First-principles data

Within r2SCAN meta-GGA, HfNF (F-43m, no. 216) is found to have an isotropic shear modulus μ (Hill approximation) of 96.33 GPa, a modulus of elasticity (Hill average) of 254.3 GPa, a second-order elastic constant C11 of 502.1 GPa, a second-order elastic constant C12 of 102.3 GPa and a second-order elastic constant C44 of 56.25 GPa.
In experiments on Mn (I-43m), the shear modulus is 79.43 GPa and the Young's modulus is 195 GPa. In experiments on Mn (cubic), the Poisson's ratio is 0.24. Within DFT (PBEsol), Mn (Im-3m, no. 229) (remark: doubtful) is found to have an isotropic shear modulus μ (Hill approximation) of 55.77 GPa, a modulus of elasticity (Hill average) of 155.4 GPa and a Voigt-Reuss-Hill Poisson ratio ν_VRH of 0.393.
In experiments on Rh (Fm-3m), the shear modulus is 150 GPa (fcc, 293 K), the Young's modulus is 386 GPa (fcc), the C11 is 412.6 GPa (single crystal, 300 K), the C12 is 194 GPa (single crystal), the C44 is 184 GPa (fcc, 300 K) and the Poisson's ratio is 0.26 (fcc, 293 K). Within GFN1-xTB (tight binding), face-centered cubic Rh is found to have an isotropic shear modulus μ (Hill approximation) of 86.73 GPa, a modulus of elasticity (Hill average) of 226.3 GPa, a second-order elastic constant C11 of 299.8 GPa, a second-order elastic constant C12 of 140.2 GPa, a second-order elastic constant C44 of 91.67 GPa and a Voigt-Reuss-Hill Poisson ratio ν_VRH of 0.305.
LaMnAl2 (P4/mmm) was studied in MACE-MPA-0 (machine-learned potential), where its isotropic shear modulus μ (Hill approximation) equals 28.02 GPa, its modulus of elasticity (Hill average) equals 73.60 GPa, its second-order elastic constant C11 equals 68.63 GPa, its second-order elastic constant C12 equals 60.01 GPa, its second-order elastic constant C13 equals 57.83 GPa and its second-order elastic constant C33 equals 120.5 GPa.
Within PET-MAD-S 1.6 (machine-learned potential), CdHgTe₂ (Pmn2₁, no. 31) is found to have an isotropic shear modulus μ (Hill approximation) of 13.46 GPa, a modulus of elasticity (Hill average) of 36.19 GPa, a Voigt-Reuss-Hill Poisson ratio ν_VRH of 0.344, a polycrystalline P-wave velocity of 2.918 km s⁻¹, a polycrystalline transverse sound velocity of 1.421 km s⁻¹ and a Debye temperature derived from elastic moduli of 144.8 K.
Within MACE-MPA-0 (machine-learned potential), Mg₂SnGeO₆ (R3, no. 146) is found to have an isotropic shear modulus μ (Hill approximation) of 80.56 GPa, a modulus of elasticity (Hill average) of 205.0 GPa, a second-order elastic constant C11 of 297.1 GPa, a second-order elastic constant C12 of 119.9 GPa, a second-order elastic constant C13 of 75.03 GPa and a second-order elastic constant C33 of 235.1 GPa.
HfCo2PdSi4 (Pm) was studied in SevenNet-0 (machine-learned potential), where its isotropic shear modulus μ (Hill approximation) equals 43.78 GPa, its modulus of elasticity (Hill average) equals 119.4 GPa, its Voigt-Reuss-Hill Poisson ratio ν_VRH equals 0.363, its polycrystalline P-wave velocity equals 5.142 km s⁻¹, its polycrystalline transverse sound velocity equals 2.383 km s⁻¹ and its Debye temperature derived from elastic moduli equals 332.6 K.
ZrWSi₄ (C2/m, no. 12) was studied in PET-MAD-S 1.6 (machine-learned potential), where its isotropic shear modulus μ (Hill approximation) equals 97.10 GPa and its modulus of elasticity (Hill average) equals 237.3 GPa.
TiTaMo₂ (Pmmm, no. 47) was studied in PET-OMAD-S (machine-learned potential), where its isotropic shear modulus μ (Hill approximation) equals 45.16 GPa, its modulus of elasticity (Hill average) equals 125.6 GPa, its Voigt-Reuss-Hill Poisson ratio ν_VRH equals 0.391, its polycrystalline P-wave velocity equals 4.779 km s⁻¹, its polycrystalline transverse sound velocity equals 2.024 km s⁻¹ and its Debye temperature derived from elastic moduli equals 271.2 K.
Within PET-MAD-S 1.6 (machine-learned potential), GaBP₂ (P3m1, no. 156) is found to have an isotropic shear modulus μ (Hill approximation) of 80.72 GPa, a modulus of elasticity (Hill average) of 195.3 GPa, a second-order elastic constant C11 of 212.9 GPa, a second-order elastic constant C12 of 56.65 GPa, a second-order elastic constant C13 of 43.40 GPa and a second-order elastic constant C33 of 305.9 GPa.
BaSrTi₂O₆ (P4/mmm, no. 123) was studied in rigid-ion Morse (force field), where its isotropic shear modulus μ (Hill approximation) equals 90.63 GPa, its modulus of elasticity (Hill average) equals 229.9 GPa, its second-order elastic constant C11 equals 238.5 GPa, its second-order elastic constant C12 equals 131.0 GPa, its second-order elastic constant C13 equals 127.9 GPa and its second-order elastic constant C33 equals 237.3 GPa.
Within rigid-ion Morse (force field), BaSrZr2O6 (R3m) (remark: doubtful) is found to have an isotropic shear modulus μ (Hill approximation) of 102.8 GPa, a modulus of elasticity (Hill average) of 259.2 GPa, a Voigt-Reuss-Hill Poisson ratio ν_VRH of 0.261, a polycrystalline P-wave velocity of 7.449 km s⁻¹, a polycrystalline transverse sound velocity of 4.234 km s⁻¹ and a Debye temperature derived from elastic moduli of 573.6 K.
Within PET-OMat-S (machine-learned potential), Zn₂SeTe (R3m, no. 160) is found to have an isotropic shear modulus μ (Hill approximation) of 23.06 GPa, a modulus of elasticity (Hill average) of 59.56 GPa, a second-order elastic constant C11 of 83.87 GPa, a second-order elastic constant C12 of 31.47 GPa, a second-order elastic constant C13 of 26.76 GPa and a second-order elastic constant C33 of 90.16 GPa.
Hg₃PbTe₄ (Cm, no. 8) was studied in MACE-MPA-0 (machine-learned potential), where its isotropic shear modulus μ (Hill approximation) equals 6.88 GPa, its modulus of elasticity (Hill average) equals 17.96 GPa, its Voigt-Reuss-Hill Poisson ratio ν_VRH equals 0.305, its polycrystalline P-wave velocity equals 1.852 km s⁻¹, its polycrystalline transverse sound velocity equals 0.982 km s⁻¹ and its Debye temperature derived from elastic moduli equals 96.86 K.
Within MACE-MPA-0 (machine-learned potential), LiPO₂ (R-3m, no. 166) is found to have an isotropic shear modulus μ (Hill approximation) of 23.15 GPa, a modulus of elasticity (Hill average) of 63.04 GPa, a second-order elastic constant C11 of 94.92 GPa, a second-order elastic constant C12 of 43.83 GPa, a second-order elastic constant C13 of 74.16 GPa and a second-order elastic constant C33 of 172.3 GPa.
Measurements on CdSe (P63mc) find a shear modulus of 15.3 GPa, a Young's modulus of 42 GPa, a C11 of 74 GPa (single crystal, 298 K), a C12 of 45.2 GPa and a C13 of 39.26 GPa (wurtzite, single crystal, 298 K, adiabatic). Within DFT (PBE), hexagonal CdSe is found to have an isotropic shear modulus μ (Hill approximation) of 14.91 GPa, a modulus of elasticity (Hill average) of 40.32 GPa, a second-order elastic constant C11 of 66.56 GPa, a second-order elastic constant C12 of 37.94 GPa and a second-order elastic constant C13 of 31.18 GPa.